Computed values

- Zn₂Al (Cmmm, No. 65): PET-MAD-S 1.6 (machine-learned potential) cell volume per atom 14.9 Å³/atom
- ordered HfIn₀.₅Al₀.₅ (I4̄m2, No. 119): DFT (PBEsol) intrinsic resistivity at 300 K 28.8 uOhm cm
- VCu₂ (P6/mmm, No. 191): r2SCAN meta-GGA cell volume per atom 11.9 Å³/atom
- Lu₆NbO₁₂ (R3̄, No. 148): MACE-MPA-0 (machine-learned potential) (remark: without LO-TO splitting) maximum zone-center phonon frequency (no LO-TO splitting) 720 cm-1
- NbNiSn (P6₃/mmc, No. 194): DFT-LDA electronic DOS in a window of about ±0.2 eV centered on the Fermi energy 0.856 states/eV per atom
- ordered Sr₀.₅Ca₀.₅Cl₂ (Cmmm, No. 65): evGW@r2SCAN calculated E_g (direct) 9.476 eV
- NaKTe (F4̄3m, No. 216): LDA+SOC (remark: doubtful) hole conductivity effective mass (directional harmonic mean) 0.828 m_e
- 211 MAX phase Ti₂AlC: HISS calculated energy gap 0.00 eV; vs expt.: band gap = 0 eV (MAX phase, a metal, no gap)
- NiRu₂Al₃ (P3̄m1, No. 164): r2SCAN meta-GGA intrinsic resistivity at 300 K 3.6 uOhm cm
- TiGaSi (Cmcm, No. 63), [010] axis strained uniaxially by +0.8%: r2SCAN meta-GGA a-axis length 3.637 angstrom, b-axis lattice constant 13.70 angstrom, c-axis length 3.616 angstrom, density 5.370 g/cm³, mean distance to the closest neighbouring atom 2.543 angstrom, shortest Si nearest-neighbour distance 2.465 angstrom
- YAlCl₆ (C2, No. 5): MACE-MPA-0+D3(BJ) (machine-learned potential) bulk modulus K 14 GPa
- TiNbMoSi5 (P4/mmm), on the lattice of TiNbMoAl5: HSEsol electronic DOS in a window of about ±0.2 eV centered on the Fermi energy 0.837 states/eV per atom
- germanium tetrafluoride (I4̄3m, No. 217), at 1 GPa: vdW-DF3-opt1 cell volume per atom 14.2 Å³/atom; vs expt.: GeF4 (I-43m) at ambient pressure: volume = 16.50 Å³/atom (diffraction)
- Ta₄W₂Ru₃ (P3̄m1, No. 164): DFT (PBEsol) lowest optical phonon frequency at Γ (imaginary shown as negative) 74.80 cm-1, ρ_ab (phonon-limited, 300 K) 71.44 uOhm cm, c-axis ρ_e-ph at 300 K 41.13 uOhm cm, electron-phonon interaction constant lambda 0.948, conduction-electron mean free path at 300 K 2.060 nm
- LaTi₂Zn (P4/mmm, No. 123), constrained to the LaSc₂Zn lattice: MS-PBEl average electron speed at the Fermi level 1.715 10⁵ m/s
- titanium dioxide (P3₂21, No. 154): EV93 calculated E_g (direct) 3.676 eV; vs expt.: TiO2 (anatase, I41/amd): smallest direct gap = 3.5 eV